Q: What does r²SCAN+rVV10 give for As substituting for Se (As_Se) (site 7 of 7) in Mo4SSe7 (space group P3m1) (1 in 21)?
A: The calculated widest gap near the Fermi level is 0.235 eV and the calculated gap between filled and empty levels is 0.000 eV.

Task: estimate the GGA-PBEsol result for the neutral Ge vacancy (V_Ge) in Si2CGe (space group P3m1) (36-atom cell, from the pure elements) (remark: doubtful).
Answer: formation energy -1.56 eV

Task: estimate the PBE+D3(BJ) result for the (0001) face of InGaO3 (space group R-3) (18.8 Å film).
Answer: ionization energy 6.27 eV

Task: estimate the GGA-PBEsol result for the (100) face of LiYAlSi2 (space group Imm2) (6.0 Å film).
Answer: work function 3.89 eV

Q: What does r²SCAN give for a (001)-oriented slab of CoAl5 (about 13 Å thick ({111} on the underlying cubic axes))?
A: The density of states within about 0.2 eV of the Fermi level is 0.504 states/eV per atom.

Q: What does GGA-PBEsol give for Ge substituting for Al (Ge_Al) (site 1 of 6) in Ta2NbWAl12 (space group Pmmm) (1 in 24)?
A: The lattice constant a is 3.855 Å, the lattice constant b is 7.570 Å, the lattice constant c is 8.464 Å, the mean distance from the doped site to its 12 nearest neighbours is 2.781 Å and the change in volume per atom is 0.213 %.

Q: What does SevenNet-l3i5 (machine-learned potential) give for a neutral Ga-on-Al antisite defect (Ga_Al) in Ga2AlAs3 (space group P3m1) (24-atom cell, from the pure elements)?
A: The formation energy is 0.31 eV.

Task: estimate the GGA-PBE result for Sn3SiGe4 (space group P-43m).
Answer: density of states within about 0.4 eV of the Fermi level 0.070 states/eV per atom and energy of mixing from SiGe and SnGe in the F-43m structure 32.48 meV/atom

Q: What does PW91 give for a neutral In-on-Ga antisite defect (In_Ga) (6-fold site) in InGa2AlO6 (space group Cm) (30-atom cell)?
A: The calculated widest gap near the Fermi level is 2.079 eV and the calculated gap between filled and empty levels is 2.079 eV.

Task: estimate the GGA-PBEsol result for the (10-10) face of hexagonal cadmium telluride (16.2 Å film).
Answer: electron affinity 4.34 eV
Measurements on CdTe (zinc blende, F-43m) find an electron affinity of 4.28 eV (300 K).

Task: estimate the r²SCAN+D3(BJ) result for a neutral Ge-on-Si antisite (next to 3 Ge and 1 Sn) in SnGeSi (space group P3m1) (24-atom cell, from the pure elements).
Answer: formation energy -0.21 eV

Task: estimate the GGA-PBEsol result for Si substituting for Al (Si_Al) in LaYAl2O6 (space group R32) (1 in 8).
Answer: lattice constant a 5.282 Å, lattice constant c 12.88 Å, mean distance from the doped site to its 6 nearest neighbours 1.798 Å and change in volume per atom -0.836 %

Task: estimate the GGA-PBEsol result for AgCuAl (space group Imm2).
Answer: formation energy -0.13 eV/atom

Q: What does LDA give for Ga2AlP3 (space group P3m1)?
A: The volume is 19.8 Å³/atom.

Q: What does GGA-PBEsol give for the (110) face of ScZrGa2 (space group Pmmm) (4.8 Å film)?
A: The density of states within about 0.2 eV of the Fermi level is 1.017 states/eV per atom.

Q: What does GGA-PBEsol give for the (010) face of W2Mo3 (space group Fmmm) (8.9 Å film)?
A: The calculated band gap is 0.00 eV.

Q: What does SCAN give for TaWMoSi6 (space group Cm)?
A: The density of states within about 0.4 eV of the Fermi level is 0.216 states/eV per atom.

Task: estimate the MACE-MPA-0 (machine-learned potential) result for HfTi5N6 (space group C2/m).
Answer: shear modulus (Hill average) 150.2 GPa, Young's modulus (Hill average) 374.4 GPa, Poisson's ratio (Hill average) 0.246, longitudinal speed of sound in a polycrystal 8.004 km/s, transverse speed of sound in a polycrystal 4.643 km/s and elastic Debye temperature 712.8 K

Task: estimate the GGA-PBEsol result for a neutral Sc-on-Al antisite defect (Sc_Al) in ScCu2AlO4 (space group C2/m) (32-atom cell, from the pure elements).
Answer: formation energy -1.30 eV

Task: estimate the PET-OMAD-S (machine-learned potential) result for the (001) face of B11 TiCu (11.7 Å film).
Answer: surface energy 2.57 J/m2

Q: What does vdW-DF give for As substituting for Se (As_Se) (next to 3 Sb) in BiSbSe2Br2 (space group P2_1/m) (1 in 8)?
A: The substitution energy is 1.39 eV.

Q: What does MACE-MPA-0 (machine-learned potential) give for a neutral Ga vacancy in ScZnGaO4 (space group R3m) (28-atom cell, from the pure elements)?
A: The formation energy is 8.20 eV.

Q: What does AM05 give for Ga4PbSi (space group R3m)?
A: The density of states within about 0.4 eV of the Fermi level is 0.414 states/eV per atom.

Task: estimate the LDA result for the neutral Hf vacancy (V_Hf) in HfGeO4 (hafnium germanate) (space group Cmmm) (24-atom cell, from the pure elements) (remark: doubtful: it includes the strain energy of another functional's geometry).
Answer: formation energy 16.99 eV

Q: What does r²SCAN give for the (11-20) face of AlWRu (space group P3m1) (4.2 Å film)?
A: The work function is 3.96 eV.

Q: What does PBEsol+D3(BJ) give for the (001) face of CsBaI3 (space group Pnma) (10.1 Å film) (remark: doubtful: it includes the strain energy of another functional's geometry)?
A: The surface energy is 0.26 J/m2.

Q: What does GGA-PBE give for the (11-20) face of MgAu2TiGe2 (space group R3m) (6.4 Å film)?
A: The ionization energy is 4.28 eV.

Q: What does PBE+D3(BJ) give for a sheet of Sn4Se5S3 (space group Cm) (1 layer)?
A: The calculated band gap is 0.80 eV.

Task: estimate the PET-OMat-S (machine-learned potential) result for Hf2ZrCN (space group R3m).
Answer: bulk modulus 171 GPa

Q: What does PBE0@PBE give for the (010) face of alpha-lead fluoride (7.7 Å film)?
A: The calculated smallest direct gap is 6.446 eV.
In experiments on bulk PbF2 (Fm-3m), the band gap is 5.84 eV (298 K, reflectance).

Q: What does GGA-PBEsol give for the (110) face of BN (boron nitride) (space group F-43m) (14.0 Å film)?
A: The mean distance to the nearest neighbour is 1.534 Å, the distance between the film's outermost nuclei is 12.75 Å and the shortest distance between two atoms is 1.454 Å.

Q: What does GGA-PBEsol give for the (110) surface of YPbPS (space group P4/mmm) (5.7 Å film)?
A: The surface energy is 0.51 J/m2.